{"compound": "RbLaAl2As2", "space_group": "Pm", "method": "PET-OMAD-S (machine-learned potential)", "volume [Å³ per atom]": 31.8}
{"compound": "ordered W0.5Mo0.5", "space_group": "Cmme, #67", "system": "+1.5% biaxial strain in the (001) plane", "method": "SevenNet-0 (machine-learned potential)", "volume [Å³ per atom]": 16.2}
{"compound": "fluorite CaF2", "experiment": "volume 13.58 Å³/atom (diffraction)", "method": "PBE", "volume [Å³ per atom]": 14.0}
{"compound": "Zr4V4W3Re", "space_group": "C2/m, #12", "system": "+1% uniaxial strain along [100]", "method": "PET-OMat-S (machine-learned potential)", "volume [Å³ per atom]": 17.6}